Formula, Space group, Case, Functional, Remark, Result, experiment
trigonal Si₂CGe(112̄0) slab, P3m1, 5.2 Å film, PET-OMAD-S (machine-learned potential), -, surface energy per unit area 0.7 J/m2, -
orthorhombic Cu₂SrO₃, Cmmm, -, MACE-MPA-0 (machine-learned potential), -, volume per atom 14 Å³ per atom, -
orthorhombic Mg₃PAs, Pmm2, "V_Mg⁰ center (site 1 of 3), 30-atom cell", r2SCAN, -, highest spin magnetic moment among all atomic sites 0.213 μ_B, -
rhombohedral NiRu(101̄0) slab, R3̄m, 3.8 Å film, PW91, doubtful: it includes the strain energy of another functional's geometry, surface energy per unit area 2.7 J/m2, -
quartz-type GeO₂, -, "V_Ge⁰ center, 27-atom cell", PBEsol, -, net spin magnetisation per cell 3.996 μ_B; highest spin magnetic moment among all atomic sites 0.833 μ_B, -
tetragonal NbSF₂, P4/mmm, "Ta_Nb center, 25% Ta", PBE, -, average DOS within approximately ±0.4 eV of the Fermi level 0.489 states/eV per atom, -
trigonal AlGaN₂(112̄0) slab, P3m1, 6.3 Å film, PBEsol, -, calculated band gap Eg 2.3 eV, -
tetragonal SiGe₂N₄, I4̄2d, -, HSE06@PBE, -, calculated band gap Eg 3.8 eV, -
monoclinic NbAlO₄(1 0 0) slab, C2/m, 17.4 Å film, MACE-MPA-0 (machine-learned potential), -, surface energy per unit area 1.4 J/m2, -
monoclinic Cd₂Ba₃As₄(0 1 0) slab, C2/m, 4.7 Å film, MACE-MPA-0 (machine-learned potential), -, surface energy per unit area 0.6 J/m2, -
Nb2CN, Imm2, -, SevenNet-0 (machine-learned potential), -, ΔHf -0.6 eV atom⁻¹, -
monoclinic AlY₂Si₂, C2/m, "V_Al⁰ center, under +1.5% of biaxial strain in the (001) plane, 35-atom cell", PBEsol, -, mean outward relaxation of the nearest neighbours around the defect -0.027 Å; maximum atomic displacement in the host lattice 0.046 Å, -
CdCN2, C2/m, -, PBEsol, -, volume per atom 13 Å³ per atom, CdCN2 (R-3m): volume = 13.10 Å³/atom (diffraction)
SnZnSe2, R3m, -, LDA, -, calculated widest gap in the density of states around EF 0.227 eV; calculated E_LUMO − E_HOMO 0.227 eV, -
orthorhombic W₂VGe₂Si₄(0 1 0) slab, Fmmm, 8.0 Å film, PET-MAD-S 1.6 (machine-learned potential), -, surface energy per unit area 1.8 J/m2, -
SrLaCuO4, I4mm, "neutral La vacancy, 35-atom cell", PBEsol, -, mean outward relaxation of the nearest neighbours around the defect 0.206 Å; maximum atomic displacement in the host lattice 0.297 Å, -
rhombohedral AlScO₃(112̄0) slab, R3c, 7.7 Å film, PBE, -, ionisation energy 6.6 eV, -
orthorhombic NiFeB₂(1 0 0) slab, Pmn2₁, 6.1 Å film, RPBE, doubtful, average DOS within approximately ±0.2 eV of the Fermi level 0.487 states/eV per atom, -
rhombohedral CoPtO₂(112̄0) slab, R3̄m, 8.4 Å film, PBEsol, -, surface energy per unit area 1.9 J/m2, -
tetragonal SnS₂(1 1 0) slab, I4̄2d, 8.7 Å film, PBE0@PBE, -, calculated band gap Eg 3.4 eV, bulk SnS2 (phase not stated): band gap = 2.18 eV (bulk)
SnSi11, Cm, -, PBEsol, -, ΔHf 0.1 eV atom⁻¹, -
Sb₃GaSe₄Te₂, -, isolated sheet, r2SCAN, -, calculated widest gap in the density of states around EF 0.509 eV; calculated E_LUMO − E_HOMO 0.509 eV, -
rhombohedral BiSbTe₃, R3m, -, PET-OMAD-S+D3(BJ) (machine-learned potential), -, volume per atom 31 Å³ per atom, -
rhombohedral CdPbSSe(112̄0) slab, R3m, 6.3 Å film, PBE, doubtful: it includes the strain energy of another functional's geometry, surface energy per unit area 0.2 J/m2, -